DFT results

Formula & Space group & Theory & Formation energy per atom [eV per atom] & observed \\
\hline
ZnRh$_{3}$ & I4/mmm, No. 139 & DFT-r2SCAN & -0.20 & - \\
Sr2PbO4 & Pbam & MACE-MPA-0 (machine-learned potential) & -2.22 & formation enthalpy = -1565 kJ/mol (powder, 298.15 K, isoperibol solution calorimetry in 6M HCl) \\
NbV2Al & I4/mmm & PET-OMat-S (machine-learned potential) & -0.11 & - \\
WRuIr$_{2}$ & P4/mmm, No. 123 & DFT-r2SCAN & -0.28 & - \\
Ti$_{6}$SeO$_{5}$ & P$\bar{6}$2m, No. 189 & DFT-r2SCAN & -2.24 & - \\
B3PAsSb & P3m1 & DFT-r2SCAN & 0.03 & - \\
Ag2RhCu & P4mm & MS1 & 0.16 & - \\
Pb2Ge2SeSTe2 & Pm & PET-MAD-S 1.6 (machine-learned potential) & -0.32 & - \\